DFT results

BEEF-vdW gives Fr3YF6 (space group I4/m) an E_form of -3.43 eV/atom. DFT (PBEsol) predicts that BaGa₃Cd (space group I4mm, No. 107) has a minimum optical phonon frequency ω_min at the Γ point (imaginary modes negative) of 49.09 cm^-1. r2SCAN+D3(BJ) predicts that AlClI₂ (space group P1, No. 1) has an E_form of -1.23 eV/atom. HSE06 hybrid DFT predicts that CuPbSeTe (space group Amm2, No. 38) has a computed band gap of 0.00 eV. HSE06 hybrid DFT gives HfPb₂ (space group P4/nmm, No. 129) (in the HfSb₂ lattice) a minimum optical phonon frequency ω_min at the Γ point (imaginary modes negative) of 29.98 cm^-1. DFT (PBEsol) predicts that Ca₂HgO₃ (space group R3̄m, No. 166) (remark: doubtful: two programs disagree under PBEsol) has a computed band gap of 2.29 eV. HSE06 hybrid DFT gives BSi2As (space group I-42d) (at 1.5 GPa) a minimum optical phonon frequency ω_min at the Γ point (imaginary modes negative) of 156.5 cm^-1. r2SCAN meta-GGA gives Na₃Sr₃AsSb₂ (space group P6̄2m, No. 189) (under an applied pressure of 6 GPa) a unit-cell edge length a of 7.741 Å, a lattice parameter c of 4.605 Å, a ρ of 4.518 g/cm^3, an average nearest-neighbor distance ⟨dNN⟩ of 3.023 Å, a shortest Na nearest-neighbour distance of 2.922 Å and a longest Na–X distance (X = first-shell neighbor) of 3.626 Å. Experiment gives Tl3AsSe3 (R3m) a volume of 28.50 Å³/atom (diffraction). OFR2 gives Tl₃AsSe₃ (space group R3m, No. 160) an average volume per atom of 28.5 Å³/atom. MACE-MPA-0 (machine-learned potential) gives ZnLaPt (space group P4/nmm, No. 129) a minimum optical phonon frequency ω_min at the Γ point (imaginary modes negative) of 60.73 cm^-1. SCAN predicts that B₂NP (space group P3m1, No. 156) has an average volume per atom of 8.7 Å³/atom. DFT (PBEsol) gives AlTaW4 (space group Cmmm) a DOS within ~0.2 eV of EF of 0.906 states/eV per atom, a G_VRH of 79.44 GPa, a Young's modulus E in the Hill approximation of 215.4 GPa, a Poisson's ratio (Voigt–Reuss–Hill average) of 0.355, a polycrystalline P-wave velocity of 4.643 km/s and a polycrystalline transverse sound velocity of 2.198 km/s. optB86b-vdW gives Zn₅OSe₄ (space group I4̄m2, No. 119) a me* of 0.08 mₑ. DFT (PBEsol) predicts that YInAl₂N₄ (space group I4̄, No. 82) (under biaxial strain of +3% in the (001) plane) (remark: without LO-TO splitting) has a highest phonon wavenumber at q = 0 (without LO–TO splitting) of 666 cm^-1. r2SCAN meta-GGA gives Sc₄PdNi₂Cu (space group R3̄m, No. 166) (+4.5% shear, axes [0001] and [11̄00]) a minimum optical phonon frequency ω_min at the Γ point (imaginary modes negative) of 68.20 cm^-1. evGW@r2SCAN predicts that RbPtO₆I (space group P312, No. 149) has a computed band gap of 5.08 eV. In experiments on B6O (R-3m) at ambient pressure, the volume is 7.37 Å³/atom (diffraction). PET-MAD-S 1.6 (machine-learned potential) predicts that B6O (space group R-3m) (at 2 GPa) has an average volume per atom of 7.2 Å³/atom. BEEF-vdW gives Cu2AlGaI8 (space group C2) a computed band gap of 1.70 eV. HSE06 hybrid DFT predicts that BeCd₃Se₄ (space group I4̄2m, No. 121) has a minimum optical phonon frequency ω_min at the Γ point (imaginary modes negative) of 53.29 cm^-1. DD-RSH-CAM gives MgVAsO2F8 (space group Cm) a computed band gap of 8.03 eV. HSE12s gives CoW (space group Pm3̄m, No. 221) (remark: not the ground state) a computed band gap of 0.00 eV. PBEsol+D3(BJ) gives Cu₂GaBTe₄ (space group I4̄, No. 82) an average volume per atom of 23.1 Å³/atom. In experiments on Si3N4 (Fd-3m), the band gap is 4.8 eV (c (cubic)). HSE12s gives γ-Si₃N₄ (space group Fd3̄m, No. 227) a computed band gap of 4.91 eV. HSE06 hybrid DFT gives RuPt₄ (space group R3̄m, No. 166) a minimum optical phonon frequency ω_min at the Γ point (imaginary modes negative) of 41.68 cm^-1.